According to DFT-PBEsol, the MgAg2GeS4 (1 0 0) surface (space group I-4, no. 82) (film thickness 5.6 Å) has a theoretical band-gap energy of 1.6 eV. In experiments on bulk NiB (Cmcm), the band gap is 0 eV (metallic, no gap). According to DFT (LDA), the (1 1 0) face of NiB (nickel monoboride) (space group I4_1/amd, no. 141) (film thickness 4.1 Å) has a theoretical band-gap energy of 0.0 eV. According to DFT-HSE06, the FeCo5 (1 1 0) surface (space group P4/mmm, no. 123) (film thickness 10.4 Å) has a theoretical band-gap energy of 0.0 eV. According to DFT-HSE06, the Ti2Pt3Zn2 (10-11) surface (space group R-3m, no. 166) (film thickness 11.2 Å) has a theoretical band-gap energy of 0.0 eV. In experiments on Bi2O2BrI (alloy, P4/nmm), the band gap is 1.81 eV (diffuse-reflectance absorption edge). According to rVV10, Bi2O2BrI (space group P4mm, no. 99) has a theoretical band-gap energy of 1.4 eV. At the DFT-HSE06 level, BaZnIn (space group C2/m, no. 12) shows a theoretical band-gap energy of 0.0 eV. According to DFT-HSE06, the MgCd5Te6 (0 1 0) surface (space group Cm, no. 8) (film thickness 13.7 Å) has a theoretical band-gap energy of 2.2 eV. According to rev-vdW-DF2, Cu3AgAu4O8 (space group Pm) has a theoretical band-gap energy of 0.0 eV. According to HSE12, NbRuGe (space group P-6m2, no. 187) has a theoretical band-gap energy of 0.0 eV. According to HISS, the VRh2Ga (1 0 0) surface (space group I4/mmm, no. 139) (film thickness 5.9 Å) has a theoretical band-gap energy of 0.0 eV. At the DFT-HSE06 level, a (0001) slab of MgAg3Zn3 (~9 Å thick, indexed on the ordered crystal's axes, outermost Ag replaced by Au) shows a theoretical band-gap energy of 0.0 eV. According to DFT-HSE06, the (11-20) face of RbCaCl3 (rubidium calcium trichloride) (space group R3c, no. 161) (film thickness 15.1 Å) has a theoretical band-gap energy of 6.2 eV. According to DFT-HSE06, the HfSnS2 (10-10) surface (space group R-3m, no. 166) (film thickness 10.0 Å) has a theoretical band-gap energy of 0.0 eV. At the HSE06+D3(BJ) level, GaAl2Te3 (space group C2/m, no. 12) shows a theoretical band-gap energy of 2.0 eV. At the HSE12 level, the (11-20) face of Tl2GeF6 (thallium hexafluorogermanate) (space group P-3m1, no. 164) (film thickness 11.6 Å) shows a theoretical band-gap energy of 6.3 eV. At the DFT-HSE06 level, the FeRh2Ge (1 0 0) surface (space group I4/mmm, no. 139) (film thickness 7.9 Å) shows a theoretical band-gap energy of 0.0 eV. According to HSE03, the ZrVS4 (0 1 0) surface (space group Pc, no. 7) (film thickness 12.0 Å) (remark: doubtful) has a theoretical band-gap energy of 0.4 eV. According to DFT-HSE06, the InAl4N2P3 (11-20) surface (space group R3m, no. 160) (film thickness 7.3 Å) has a theoretical band-gap energy of 1.9 eV. According to DFT-HSE06, the Na2BaSiSe4 (1 0 0) surface (space group I-42m, no. 121) (film thickness 3.7 Å) has a theoretical band-gap energy of 2.7 eV. At the DFT-r2SCAN level, the (110) surface of Cs2InCrI6 (space group Fm-3m) (8.3 Å film) (remark: not the ground state) shows a theoretical band-gap energy of 1.3 eV. At the DFT-HSE06 level, the (10-11) surface of Ta7Ir6 (space group R-3m) (4.5 Å film) shows a theoretical band-gap energy of 0.0 eV. At the DFT-r2SCAN level, the MgBeZn2O4 (1 0 0) surface (space group I-42m, no. 121) (film thickness 11.0 Å) shows a theoretical band-gap energy of 1.2 eV. At the DFT-HSE06 level, TaV2Mn3 (space group P4/mmm) shows a theoretical band-gap energy of 0.0 eV. At the GW (G0W0@r²SCAN) level, ScSnSbTe4 (space group Cm, no. 8) shows a theoretical band-gap energy of 0.6 eV.